We ran DFT (PBE) on CuGe2Pb3O6 [P4mm, no. 99] and found that its calculated band gap is 0.00 eV.
We ran r2SCAN meta-GGA on TiSiO4 (titanium orthosilicate) [Cmmm, no. 65] and found that its calculated band gap is 1.49 eV.
When Al2SbBi [Pm, no. 6] (Pm site ordering, fraction of unlike pairs = 44%) is calculated with PBE0@PBE, the calculated band gap is 1.73 eV.
We ran DFT (PBEsol) on MoW5 [Cmmm, no. 65] and found that its calculated band gap is 0.00 eV.
We ran MS2 on SnSiC2 [P-4m2] and found that its calculated band gap is 1.24 eV.
We ran DFT (PBEsol) on RhPtO4 [Cmmm, no. 65] and found that its calculated band gap is 0.00 eV.
When rutile tantalum dioxide [P42/mnm, no. 136] (biaxially strained by +1% in the (001) plane, cell otherwise fixed) is calculated with r2SCAN meta-GGA, the calculated band gap is 0.00 eV. In the lab, TaO2 (P42/mnm) shows a band gap of 0.3 eV (film, spectroscopic ellipsometry).
We ran GW (G₀W₀@PBE) on Ba2SnTiO6 [P4/mmm, no. 123] ([100] axis strained uniaxially by +3%) and found that its calculated band gap is 2.78 eV.